Calculated properties

- L21 TaCo₂Al: optPBE-vdW net spin moment 0.5 μB per atom [expt.: saturation moment per atom = 0.375 μB]
- Ba2 Bi2 In3 in C2/m, (100) surface plane, 11.5 Å thin film: HSE12s WF 3.3 eV
- La1 Ni1 P2 Sc1 in P6₃mc, (101̄0) surface plane, 13.8 Å thin film: HSE06 density of electronic states g(E) within roughly 0.2 eV on either side of the Fermi level 0.234 states/eV per atom
- Fe2 Pt3 in Fdd2, neutral platinum vacancy (V(Pt)) (site 2 of 2), supercell of 30 atoms: r2SCAN+rVV10 density of electronic states g(E) within roughly 0.4 eV on either side of the Fermi level 0.642 states/eV per atom, spin polarisation in the vicinity of the Fermi level -50.25 %, M_tot per cell 45.91 μB, maximum atom-resolved spin moment 3.429 μB
- PtV2Te6 in C2/m, sheet, 2 layers: rVV10 cleaving energy 0.5 J/m^2
- Cd4 F6 O1 in P4₂/nmc, sulfur at the fluorine position (S(F)) (site 1 of 2), substituted fraction x = 1/24: r2SCAN M_tot per cell 1 μB, maximum atom-resolved spin moment 0.535 μB
- Al1 Ca1 In1 Mg5 in C2/c: AM05 (remark: doubtful) density of electronic states g(E) within roughly 0.4 eV on either side of the Fermi level 0.360 states/eV per atom
- In3AlGa2Sb6 in P31m: mBJ CBM effective mass 0.05 m₀
- B4 U1 W1 in Cmmm: HSE06 density of electronic states g(E) within roughly 0.4 eV on either side of the Fermi level 0.262 states/eV per atom, spin polarisation in the vicinity of the Fermi level -8.51 %, maximum atom-resolved spin moment 1.551 μB
- Ag5 Pd1 in Cmmm, (100) surface plane, 6.1 Å thin film: PBEsol density of electronic states g(E) within roughly 0.2 eV on either side of the Fermi level 0.316 states/eV per atom
- chalcopyrite CuAlSe₂: GW (G0W0 from r2SCAN) calculated largest E_g near the Fermi energy 1.799 eV, calculated HOMO-LUMO energy gap ΔE_HL 1.799 eV [expt.: band gap = 2.67 eV (chalcopyrite)]
- O5 Pd1 Se2 in C2/c, silver at the palladium position (Ag(Pd)), substituted fraction x = 1/4: r2SCAN M_tot per cell 1 μB, maximum atom-resolved spin moment 0.452 μB
- chalcopyrite CuBSe2 in I-42d, W substituting for Cu, 1 in 8: r2SCAN M_tot per cell 0.998 μB, maximum atom-resolved spin moment 0.496 μB
- Cu1 Ga1 Zn3 in Cmcm, (010) surface plane, 5.7 Å thin film: optPBE-vdW (remark: doubtful) density of electronic states g(E) within roughly 0.2 eV on either side of the Fermi level 0.284 states/eV per atom
- CaRu4Ge6 in I-42m, (100) surface, 9.7 Å film: HSE06 WF 4.2 eV
- Ag5 Ba6 Pd1 in Cmmm, (100) surface plane, 8.4 Å thin film: N12 WF 2.1 eV
- TiNb14Al in P4/mmm: HSE06 density of electronic states g(E) within roughly 0.4 eV on either side of the Fermi level 1.005 states/eV per atom
- BeHg2Te3 in P3m1, neutral Te vacancy (site 6 of 6), 36-atom cell, from the pure elements: MACE-MPA-0 (machine-learned potential) E_form 0.6 eV
- Al1 N2 Sc1 in P3m1, (112̄0) surface plane, 5.0 Å thin film: HSE06 calculated VBM–CBM gap 2.8 eV
- Au1 I5 K2 in C2/m: HSE06 lattice constant a 10.58 Å, unit-cell parameter b 9.390 Å, unit cell dimension c 8.360 Å, D_calc 4.217 g/cc, ⟨d_NN⟩ 2.970 Å, conventional-cell β 120.4 °
- UPbO4 in Pbcm, Li substituting for Pb, 1 in 4: HSE06 calculated largest E_g near the Fermi energy 2.883 eV, calculated HOMO-LUMO energy gap ΔE_HL 0.000 eV
- Ge3 Ni1 Ru3 Zr2 in Amm2: PBEsol shear sound speed (polycrystalline) 2.634 km s⁻¹, elastic-constant Debye temperature T_D 355.3 K
- Hf3 N4 Ti2 Zr1 in Cm: r2SCAN calculated VBM–CBM gap 0.0 eV
- As2 Pd5 Sn1 in Immm: PET-MAD-S 1.6 (machine-learned potential) volume per atom 17 Å^3/atom